Simulation summary

With DFT-PBEsol, we obtain for a (11-20)-oriented film of HfSn (thickness ≈ 8 Å, Rh substituted for the outermost Hf) a density of states N(E) averaged over approximately EF ± 0.2 eV of 0.587 states/eV per atom.
Calculations on the (111) surface plane of 3C-silver (film thickness 14.0 Å) with DFT-r2SCAN yield a calculated energy band gap of 0.00 eV. Experimentally, bulk Ag (Fm-3m) has a band gap of 0 eV (a metal, no gap).
With DFT-PBEsol, we obtain for a Va_La^0 center in cubic BaMg4La [F-43m] (periodic cell with 24 atoms) a density of states N(E) averaged over approximately EF ± 0.4 eV of 0.939 states/eV per atom.
With HSEsol, we obtain for tetragonal Mg4SiGe [P4/mmm] (remark: doubtful: it includes the strain energy of another functional's geometry) a ΔE_mix vs. Fm-3m Mg2Si and Fm-3m Mg2Ge of -0.156 meV per atom.